According to r2SCAN meta-GGA, a neutral missing Mg atom (V<sub>Mg</sub>) in Ba<sub>2</sub>MgP<sub>2</sub> [Ibam, orthorhombic] (30-site supercell) has a computed max. energy gap near E<sub>F</sub> of 1.125 eV and a computed energy separation between the highest filled and lowest empty states of 0.000 eV.
At the r2SCAN meta-GGA level, a Se substitutional on In (Se<sub>In</sub>) in corundum-type In<sub>2</sub>S<sub>3</sub> (with 25% selenium) shows a computed max. energy gap near E<sub>F</sub> of 1.314 eV and a computed energy separation between the highest filled and lowest empty states of 0.000 eV. In the lab, undoped In2S3 (I41/amd) shows a band gap of 2.12 eV (powder, optical characterisation).
According to HSE06 hybrid DFT, chalcopyrite CuGaSe<sub>2</sub> has a computed max. energy gap near E<sub>F</sub> of 1.355 eV and a computed energy separation between the highest filled and lowest empty states of 1.355 eV. When it is measured, the band gap is 1.67 eV (chalcopyrite, direct).
According to HSE06 hybrid DFT, a neutral As-on-Sb antisite defect (As<sub>Sb</sub>) in Al<sub>5</sub>P<sub>2</sub>AsSb<sub>2</sub> [Imm2, orthorhombic] (70-site supercell) has a computed max. energy gap near E<sub>F</sub> of 1.372 eV and a computed energy separation between the highest filled and lowest empty states of 1.372 eV.
At the HSE06 hybrid DFT level, a Sr substitutional on Mg (Sr<sub>Mg</sub>) in Mg<sub>2</sub>RuH<sub>4</sub> [Cmcm, orthorhombic] (1/16 substitution) shows a computed max. energy gap near E<sub>F</sub> of 1.583 eV and a computed energy separation between the highest filled and lowest empty states of 1.583 eV.
At the r2SCANh level, a Pb substitutional on In (Pb<sub>In</sub>) (site 2 of 6) in In<sub>6</sub>AlP<sub>7</sub> [R3m, rhombohedral] (1/18 substitution) shows a computed max. energy gap near E<sub>F</sub> of 0.758 eV and a computed energy separation between the highest filled and lowest empty states of 0.000 eV.
According to DFT-LDA, SnZnO<sub>2</sub> [Pm, monoclinic] has a computed max. energy gap near E<sub>F</sub> of 1.145 eV and a computed energy separation between the highest filled and lowest empty states of 1.145 eV.
At the DSH level, a Ni substitutional on Ge (Ni<sub>Ge</sub>) in Bi<sub>2</sub>Ge<sub>3</sub>O<sub>9</sub> [P6<sub>3</sub>/m, hexagonal] (1/6 substitution) (remark: doubtful) shows a computed max. energy gap near E<sub>F</sub> of 3.287 eV.